Task: estimate the LDA result for Ti₂SiC (P4/mmm).
Answer: density of states within about 0.2 eV of the Fermi level 0.206 states/eV per atom, mean Fermi velocity 3.339 10⁵ m/s, shear modulus (Hill average) 91.74 GPa, Young's modulus (Hill average) 235.1 GPa, elastic constant C11 310.2 GPa and elastic constant C12 161.2 GPa

Q: What does r²SCAN give for NbVB₈ (C2/m)?
A: The lowest optical phonon at the zone centre (negative if imaginary) is 229.0 cm⁻¹.

Q: What does HISS give for NiIrCo₂ (F222) (remark: doubtful: the cell isn't fully relaxed)?
A: The density of states within about 0.4 eV of the Fermi level is 0.350 states/eV per atom, the spin polarisation near the Fermi level is -44.20 % and the largest spin moment on one atom is 2.445 μB.

Q: What does SevenNet-l3i5+D3(BJ) (machine-learned potential) give for MgAu₂F₈ (C2/m) (remark: without LO-TO splitting)?
A: The highest zone-center phonon frequency is 579 cm-1.

Task: estimate the PET-OMAD-S (machine-learned potential) result for ordered In₀.₂₅Al₀.₅Ga₀.₂₅As₀.₅Sb₀.₅ (Pm) (biaxial ε∥ = -0.75%, (010) plane).
Answer: volume 26.8 Å³/atom

Task: estimate the r²SCAN result for Cs₂P₂SO₅ (Imm2) (ε_biax = +2% in the (001) plane, all other strains zero).
Answer: mean distance to the nearest neighbour 1.949 Å, shortest distance from S to its first shell of neighbours 2.141 Å and longest distance from S to its first shell of neighbours 2.141 Å

Task: estimate the MACE-MPA-0 (machine-learned potential) result for WCu₂ (P6/mmm).
Answer: lowest optical phonon at the zone centre (negative if imaginary) 114.4 cm⁻¹

Task: estimate the r²SCAN result for LiZnH₃ (R3̄c).
Answer: hole mass (harmonic mean over directions) 2.243 m_e and highest zone-centre vibration of the computed cell 1701 cm⁻¹

Q: What does MS1 give for Li₃Tl (Fm3̄m) (ε_biax = +1% in the (111) plane, all other strains zero)?
A: The theoretical band gap is 0.00 eV.

Q: What does r²SCAN give for LaScO₃ (lanthanum scandate) (P2₁/m)?
A: The shear modulus (Hill average) is 47.63 GPa, the Young's modulus (Hill average) is 123.5 GPa, the Poisson's ratio (Hill average) is 0.297, the longitudinal speed of sound in a polycrystal is 5.837 km/s and the transverse speed of sound in a polycrystal is 3.137 km/s.

Q: What does LDA give for ScCo₃B₂ (P6/mmm)?
A: The volume is 9.7 Å³/atom.
As measured, it has a volume of 10.23 Å³/atom (diffraction).

Task: estimate the GW (G0W0 from HSE06) result for MgO (magnesium oxide).
Answer: theoretical band gap 7.96 eV
In experiments on it, the band gap is 7.5 eV (rocksalt, approximate value).

Task: estimate the r²SCAN result for MgHfIrGa (F4̄3m).
Answer: highest zone-centre vibration of the computed cell 321.9 cm⁻¹

Task: estimate the GGA-PBEsol result for AlPOTeSe₂ (P1).
Answer: formation energy -0.74 eV/atom

Task: estimate the MEAM (force field) result for FeMn4 (I4/m) (at 8 GPa).
Answer: volume 11.7 Å³/atom

Task: estimate the r²SCAN result for YTiAl₄ (F4̄3m).
Answer: volume 18.1 Å³/atom

Task: estimate the r²SCAN result for ordered Rb₀.₄Li₀.₆I (C2/m).
Answer: hole mass (harmonic mean over directions) 1.012 m_e, shear modulus (Hill average) 6.83 GPa, Young's modulus (Hill average) 17.38 GPa, highest zone-centre vibration of the computed cell 303.4 cm⁻¹, Poisson's ratio (Hill average) 0.273 and longitudinal speed of sound in a polycrystal 2.423 km/s

Q: What does r²SCAN give for GeSn₂ (P3m1) (remark: without LO-TO splitting)?
A: The highest zone-center phonon frequency is 225 cm-1.

Q: What does LDA give for MoAs₂ (molybdenum diarsenide) (C2/m) (C2/m symmetry prior to optimization)?
A: The density of states within about 0.2 eV of the Fermi level is 0.373 states/eV per atom.

Task: estimate the r²SCAN result for CaMgSi₃ (Pmn2₁).
Answer: volume 22.5 Å³/atom

Q: What does MACE-MPA-0 (machine-learned potential) give for Al₄NP₂Sb (P4̄m2) (biaxial ε∥ = -1.6%, (110) plane)?
A: The lowest optical phonon at the zone centre (negative if imaginary) is 66.68 cm⁻¹.

Q: What does GGA-PBEsol give for SrGa₂O₄ (strontium gallate) (P2₁/m)?
A: The mean electron effective mass is 0.32 m_e.

Task: estimate the GGA-PBEsol result for full-Heusler VRu₂Ga.
Answer: lowest optical phonon at the zone centre (negative if imaginary) 180.0 cm⁻¹

Task: estimate the GGA-PBEsol result for ScAuS2 (R3m).
Answer: hole mass (harmonic mean over directions) 0.380 m_e and energy relative to the R-3m structure 80.44 meV/atom

Q: What does HSE give for SrClBr (P2₁/m)?
A: The theoretical band gap is 6.20 eV.

Q: What does vdW-DF-cx give for Na₂MgZrSe₄ (P2/m)?
A: The hole mass (harmonic mean over directions) is 0.423 m_e.

Q: What does LAK give for Na3VO4 (P-43m)?
A: The volume is 14.6 Å³/atom.

Q: What does HSE give for BaGa₂ (Fd3̄m)?
A: The density of states within about 0.2 eV of the Fermi level is 0.405 states/eV per atom.

Task: estimate the PBEsol+SOC result for MnPt2Ni9 (P-3m1) (remark: doubtful: it includes the strain energy of another functional's geometry).
Answer: energy of mixing from MnNi3 and PtNi3 in the Pm-3m structure 6.464 meV/atom

Task: estimate the TPSS result for CaY₂P (R3̄m).
Answer: volume 31.5 Å³/atom

Q: What does HSE give for ordered TiTa₀.₅Nb₀.₅N₂ (I4/mmm)?
A: The density of states within about 0.2 eV of the Fermi level is 0.352 states/eV per atom.

Task: estimate the r2SCAN+D3(BJ)-ATM result for YLuVAsO₈ (I4̄m2).
Answer: mean electronic relative permittivity 3.711, long-wavelength refractive index (mean over directions) 1.926 and birefringence (extraordinary less ordinary index) 0.164